DFT results

Q: What does revTPSS give for rhombohedral SnGeSTe (No. 160)?
A: The atomic volume is 25.7 A^3/atom.

Q: What does r²SCAN+D3(BJ) give for trigonal Ga$_{5}$Al$_{3}$Se$_{8}$ (No. 156)?
A: The atomic volume is 24.6 A^3/atom.

Task: estimate the PBEsol result for tetragonal LiCuS (No. 129).
Answer: atomic volume 14.0 A^3/atom

Task: estimate the PBEsol result for rhombohedral AlIn$_{3}$O$_{6}$ (No. 146).
Answer: atomic volume 11.6 A^3/atom

Task: estimate the r2SCAN result for hexagonal cobalt monoselenide (No. 194).
Answer: atomic volume 14.4 A^3/atom
In experiments on it, the volume is 15.12 Å³/atom (diffraction).

Q: What does r2SCAN give for tetragonal PtGe$_{3}$Se$_{3}$Te (No. 123) (under uniaxial strain of -1% in the [110] direction)?
A: The atomic volume is 21.4 A^3/atom.

Task: estimate the PBE result for zinc telluride ((001) biaxial strain, ε = -0.5%).
Answer: atomic volume 29.3 A^3/atom
As measured, unstrained ZnTe (F-43m) has a volume of 28.22 Å³/atom (diffraction).

Q: What does r2SCAN give for tetragonal ditantalum pentoxide (No. 139)?
A: The atomic volume is 18.9 A^3/atom.
Experimentally, Ta2O5 (Pmmm) has a volume of 12.73 Å³/atom (diffraction).

Task: estimate the LDA result for monoclinic HgZn$_{5}$Se$_{6}$ (No. 6).
Answer: atomic volume 22.8 A^3/atom

Q: What does rigid-ion Morse (force field) give for orthorhombic perovskite barium metatitanate (under uniaxial strain of +3% in the [010] direction) (remark: doubtful)?
A: The atomic volume is 13.0 A^3/atom.
As measured, unstrained BaTiO3 (Amm2) has a volume of 12.87 Å³/atom (diffraction).

Task: estimate the PBEsol result for tetragonal HfGeSi$_{4}$N$_{8}$ (No. 82).
Answer: atomic volume 10.7 A^3/atom

Q: What does WC give for cubic dimagnesium stannide (at p = 2 GPa)?
A: The atomic volume is 24.8 A^3/atom.
Experiment gives Mg2Sn (Fm-3m) at ambient pressure a volume of 25.73 Å³/atom (diffraction).

Task: estimate the PBEsol result for 8H-carborundum (initial space group P63mc, form 1).
Answer: atomic volume 10.4 A^3/atom
Measurements on SiC (P63mc) find a volume of 10.34 Å³/atom (8-layer polytype, diffraction).

Q: What does PET-OMat-S (machine-learned potential) give for orthorhombic Fe$_{2}$RuNiB$_{2}$ (No. 42)?
A: The atomic volume is 9.7 A^3/atom.

Task: estimate the Stillinger-Weber (force field) result for trigonal CdZnSSe (No. 156) ((11$\bar{2}$0) biaxial strain, ε = +3%).
Answer: atomic volume 24.4 A^3/atom

Q: What does PBE give for orthorhombic Y$_{6}$MnCoSn (No. 71)?
A: The atomic volume is 25.7 A^3/atom.